With PBEsol, we obtain for HfTi3Si4 (Pmmm) (remark: doubtful: the k-mesh, or the interpolation on it, may be too coarse) a density of states within about 0.2 eV of the Fermi level of 0.557 states/eV per atom. With HSE06@PBE, we obtain for Y3Al5N8 (Cm) a calculated smallest direct gap of 3.667 eV. With MACE-MPA-0 (machine-learned potential), we obtain for rutile NbO2 (P42/mnm) a formation energy of -2.59 eV per atom. In experiments on it, the formation enthalpy is -797 kJ/mol (rutile type). Calculations on AuMn2TiO4 (Pmmm) with LDA yield a lattice constant a of 2.971 Å, a lattice constant b of 4.020 Å, a lattice constant c of 7.470 Å, a density of 7.794 g/cm³ and a mean distance to the nearest neighbour of 2.022 Å. With PBE, we obtain for AgInS2 (R-3m) a volume of 20.3 Å³ per atom. Experimentally, it has a volume of 19.76 Å³/atom (diffraction). With PBE, we obtain for CsCl-type CoSi (Pm-3m) a volume of 10.8 Å³ per atom. Calculations on MoAg (Pm-3m) with PW91 (remark: doubtful: it includes the strain energy of another functional's geometry) yield a formation energy of 0.97 eV per atom. Calculations on FePtNi2 (Pmm2) (+1.5% uniaxial strain along [100]) with LAK yield a magnetic moment of 1.33 μB per atom. With PBE, we obtain for Cr2NiO3 (P-3m1) a density of 5.898 g/cm³, a mean distance to the nearest neighbour of 2.099 Å, a lattice constant a of 3.083 Å, a lattice constant c of 7.203 Å and a mean distance from the Cr site to its 6 nearest neighbours of 2.099 Å. With PET-OMat-S (machine-learned potential), we obtain for cubic CsSnBr3 (Pm-3m) (remark: without LO-TO splitting) a highest zone-center phonon of 52 cm⁻¹. Calculations on ReTcB4 (C2/m) with MACE-MPA-0 (machine-learned potential) yield a formation energy of -0.45 eV per atom. Calculations on Pd3Al7 (Im-3m) with EAM (force field) yield a lowest optical phonon at the zone centre (negative if imaginary) of -68.95 cm⁻¹. Calculations on Ho2Fe5SiC2 (P4/mbm) with PBE yield a volume of 11.5 Å³ per atom. With PBEsol, we obtain for ReRu3 (P63/mmc) ((10-10) plane strained biaxially by +0.75%) a lattice constant c of 4.315 Å, a density of 14.80 g/cm³, a mean distance to the nearest neighbour of 2.662 Å, a shortest distance from Ru to its first shell of neighbours of 2.660 Å, a longest distance from Ru to its first shell of neighbours of 2.736 Å and a strain normal to the (10-10) plane of -0.482 %. Calculations on NaLi7O4 (Cm) with HSEsol yield a calculated band gap of 5.89 eV. Calculations on InGaAs2 (P3m1) with RPBE yield a volume of 27.5 Å³ per atom. With PBE, we obtain for HfNb3Al2C2 (P3m1) a volume of 15.1 Å³ per atom. With PBE+U, we obtain for NaLi2VO4 (Pmn21) a lattice constant a of 7.000 Å, a lattice constant b of 5.415 Å and a lattice constant c of 5.145 Å. With PBEsol, we obtain for HfN (P63/mmc) (P63/mmc symmetry prior to optimization) a density of states within about 0.2 eV of the Fermi level of 0.253 states/eV per atom. Calculations on In2GaAlSb4 (Pm) with PET-OMAD-S (machine-learned potential) yield a volume of 31.6 Å³ per atom. With LDA, we obtain for TiSiC2 (Cm) (on the lattice of ZrSiC2) a calculated band gap of 0.76 eV. With PET-MAD-S 1.6 (machine-learned potential), we obtain for Cu3AsSe4 (I-42m) (+1.5% uniaxial strain along [100]) an energy relative to the unstrained cell of 0.763 meV/atom and a uniaxial stress, positive in tension of 0.724 GPa. With PBEsol, we obtain for Mn2Ni4ZnGe (C2/m) a formation energy of -0.22 eV per atom. With PBEsol, we obtain for CrPO5 (P4/n) (keeping the MoPO5 lattice) a magnetic moment of 0.14 μB per atom.